DFT results

At the MS-PBEl level, Al2Se5 (space group I4/m) shows a calculated band gap Eg of 1.99 eV.
According to rVV10, Sn4TiS4Se6 (space group P3m1) has a mean atomic volume of 24.9 Å³/atom.
According to optPBE-vdW, La3In2Ge (space group P-3m1) has a heat of formation of -0.59 eV per atom.
In experiments on TaSn2 (Fddd), the volume is 22.04 Å³/atom (diffraction). At the DFT (PBEsol) level, TaSn2 (space group I4/mcm) shows a mean atomic volume of 21.8 Å³/atom.
At the DFT (r2SCAN) level, HfSnSi2CGe3 (space group Cm) (remark: doubtful: two programs disagree under PBEsol) shows an a of 13.46 Å.
At the DFT (PBEsol) level, CdZn2S3 (space group P3m1) ((11-20) biaxial strain, ε = +2.4%) shows an a of 3.937 Å, a lattice parameter c of 9.865 Å, a ρ_calc of 4.351 g/cm3, a mean nearest-neighbor separation of 2.374 Å, a smallest first-neighbour distance of sulfur of 2.340 Å and a maximum first-shell S–neighbour separation r_max of 2.547 Å.
At the PET-OMat-S (machine-learned potential) level, MgTiSe3 (space group R-3) shows a mean atomic volume of 22.6 Å³/atom.
At the hybrid DFT (HSE06) level, Sc2AuAg (space group P4/mmm) (remark: doubtful: it includes the strain energy of another functional's geometry) shows a heat of formation of -0.58 eV per atom.
At the HSE06@PBE level, CaZnO2 (space group I41/amd) shows a calculated Eg (direct) of 4.525 eV.
According to DFT (r2SCAN), Sn5SSe2Te2 (space group R3m) (remark: without LO-TO splitting) has an ω_max(Γ) of 197 cm^-1.
According to r2SCAN+D3(BJ), MgCdO2 (space group R3m) has a heat of formation of -1.98 eV per atom.
According to TM, 2H-YCuO2 ((0001) biaxial strain, ε = -1%) has a strain energy of 2.221 meV per atom and a mean in-plane stress (negative in compression) of -1.953 GPa.
According to DFT (PBEsol), double perovskite Ba2ScSbO6 ((001) biaxial strain, ε = +1.5%) has a strain energy of 5.718 meV per atom and a mean in-plane stress (negative in compression) of 4.314 GPa.
According to SOGGA, ScTaMo4 (space group F-43m) has a heat of formation of 0.00 eV per atom.
At the DFT (PBEsol) level, Be2HgZnS4 (space group Cm) shows an average electron effective mass of 0.21 m_e.
According to PET-OMat-S (machine-learned potential), Be4Se3O (space group P-43m) has a Tr(κL)/3 at 300 K of 27.85 W/(m·K) and an isotopically pure lattice thermal conductivity κ_pure at 300 K, averaged over x, y and z of 30.85 W/(m·K).